C3GeSn4 in R3m, No. 160, +0.8% (0001) biaxial strain by rev-vdW-DF2 → average DOS within approximately ±0.2 eV of the Fermi level 0.195 states/eV per atom
GeSi3Sn2 in Imm2, No. 44, -1% (001) biaxial strain by DFT (PBE) (remark: doubtful) → average DOS within approximately ±0.2 eV of the Fermi level 0.110 states/eV per atom
beta-lithium aluminide, under 4 GPa by DFT (PBE) → average DOS within approximately ±0.2 eV of the Fermi level 0.168 states/eV per atom, average Fermi velocity 5.399 10⁵ m/s
Na2Nb2O3Te3 in R3m by DFT (PBE) (remark: doubtful) → average DOS within approximately ±0.2 eV of the Fermi level 0.370 states/eV per atom
HfTa in P4/mmm, No. 123 by PW91 → average DOS within approximately ±0.2 eV of the Fermi level 1.385 states/eV per atom
MoPtSeTe3 in P3m1 by DFT (LDA) → average DOS within approximately ±0.2 eV of the Fermi level 0.534 states/eV per atom
AgAu2Sn2 in I41/amd, No. 141 by revTPSS → average DOS within approximately ±0.2 eV of the Fermi level 0.341 states/eV per atom
InSbSe3 in C2/m, No. 12 by PBE+D3(BJ) → average DOS within approximately ±0.2 eV of the Fermi level 0.195 states/eV per atom
Se6TaTi2 in C2/m, No. 12 by DFT (LDA) → average DOS within approximately ±0.2 eV of the Fermi level 0.471 states/eV per atom
O2PbSeSn in I4mm, No. 107 by DFT (PBE) → average DOS within approximately ±0.2 eV of the Fermi level 0.461 states/eV per atom
CoPdPt in I4mm, No. 107 by DFT (LDA) → average DOS within approximately ±0.2 eV of the Fermi level 1.023 states/eV per atom, average Fermi velocity 3.649 10⁵ m/s, spin polarization around the Fermi energy -61.99 %, highest spin magnetic moment among all atomic sites 2.053 μ_B
CoSi4Ti3 in Pm, No. 6 by DFT (PBEsol) → average DOS within approximately ±0.2 eV of the Fermi level 0.581 states/eV per atom
Ir3Al4 in C2/m by DFT (PBE) → average DOS within approximately ±0.2 eV of the Fermi level 0.436 states/eV per atom
NbO4P in Cmmm, No. 65 by DFT (PBEsol) (remark: doubtful) → average DOS within approximately ±0.2 eV of the Fermi level 0.065 states/eV per atom
tantalum(IV) selenide (TaSe2), two-dimensional (2D) nanosheet, uniaxial strain of +2% in the sheet plane, transverse to the shortest primitive vector by WC → average DOS within approximately ±0.2 eV of the Fermi level 0.797 states/eV per atom, E_strained − E_unstrained 3.640 meV per atom, 2D uniaxial stress σ (positive in tension) 1.781 N/m
tantalum(III) nitride (TaN) in P63/mmc, No. 194, (11-20)-plane biaxial strain: -1.5%, cell clamped out of plane by DFT (r2SCAN) → average DOS within approximately ±0.2 eV of the Fermi level 0.141 states/eV per atom, E_strained − E_unstrained 13.56 meV per atom, average in-plane normal stress (+ tensile, − compressive) -13.66 GPa
rock salt zirconium(III) nitride by DFT (LDA) → average DOS within approximately ±0.2 eV of the Fermi level 0.338 states/eV per atom, average Fermi velocity 10.11 10⁵ m/s, free-carrier plasma energy averaged over all directions 8.706 eV, ⟨ρλ⟩ (orientational average) 6.734 10⁻¹⁶ Ω m² [expt.: ZrN (Fm-3m): plasma energy 7.35 eV (film, 295 K, Drude-Lorentz fit to published optical spectra)]
InGaAl2Se6 in P-3m1, +3% biaxial strain in the (10-10) plane by vdW-DF-cx → average DOS within approximately ±0.2 eV of the Fermi level 0.385 states/eV per atom
BiSbTe3 in Cm, No. 8 by PBEsol+D3(BJ) (remark: doubtful) → average DOS within approximately ±0.2 eV of the Fermi level 0.055 states/eV per atom
As2MgSn in R3m, No. 160 by DFT (PBE) (remark: doubtful) → average DOS within approximately ±0.2 eV of the Fermi level 0.078 states/eV per atom
CoRh in R-3m, No. 166 by DFT (PBEsol) → average DOS within approximately ±0.2 eV of the Fermi level 1.424 states/eV per atom, average Fermi velocity 3.638 10⁵ m/s, spin polarization around the Fermi energy -26.40 %, highest spin magnetic moment among all atomic sites 1.884 μ_B
HfWO4 in P4/mmm, -1.5% uniaxial strain along [001] by WC → average DOS within approximately ±0.2 eV of the Fermi level 0.608 states/eV per atom
AgBaIn2Ir in I4mm, No. 107, +1% strain along the [110] axis, no transverse cell relaxation by DFT (PBEsol) → average DOS within approximately ±0.2 eV of the Fermi level 0.584 states/eV per atom, E_strained − E_unstrained 0.441 meV per atom, uniaxial normal stress (compression negative) 0.744 GPa
AlCNb2 MAX phase in P63/mmc, No. 194, +2% (11-20) biaxial strain by DFT (PBEsol) → average DOS within approximately ±0.2 eV of the Fermi level 0.413 states/eV per atom, E_strained − E_unstrained 12.50 meV per atom, average in-plane normal stress (+ tensile, − compressive) 6.920 GPa
Co3PtRh in R3m, No. 160, (0001)-plane biaxial strain: +1.6%, cell clamped out of plane by DFT (PBEsol) → average DOS within approximately ±0.2 eV of the Fermi level 1.288 states/eV per atom, spin polarization around the Fermi energy -35.09 %, highest spin magnetic moment among all atomic sites 1.824 μ_B, E_strained − E_unstrained 10.97 meV per atom, average in-plane normal stress (+ tensile, − compressive) 8.985 GPa
CoNi3Al4 in R-3m, +1.5% biaxial strain in the (0001) plane by DFT (PBE) → average DOS within approximately ±0.2 eV of the Fermi level 0.510 states/eV per atom, E_strained − E_unstrained 5.934 meV per atom, average in-plane normal stress (+ tensile, − compressive) 5.057 GPa
HfN2Ti in P-6m2, No. 187 by DFT (r2SCAN) → average DOS within approximately ±0.2 eV of the Fermi level 0.265 states/eV per atom, average Fermi velocity 4.192 10⁵ m/s
Hf2NiSi4Zr in Pm, No. 6, under uniaxial strain of +1% in the [010] direction by optB88-vdW → average DOS within approximately ±0.2 eV of the Fermi level 0.514 states/eV per atom
InGa3Te4 in P3m1, +4.5% biaxial strain in the (0001) plane by DFT (LDA) (remark: doubtful) → average DOS within approximately ±0.2 eV of the Fermi level 0.032 states/eV per atom
GeSiTaZr in Pmmm, No. 47, under 12 GPa by DFT (PBE) → average DOS within approximately ±0.2 eV of the Fermi level 0.427 states/eV per atom
ClLiNNb in P-6m2, No. 187 by revPBE → average DOS within approximately ±0.2 eV of the Fermi level 0.517 states/eV per atom
GaPtY in P-62m, No. 189 by LAK → average DOS within approximately ±0.2 eV of the Fermi level 0.649 states/eV per atom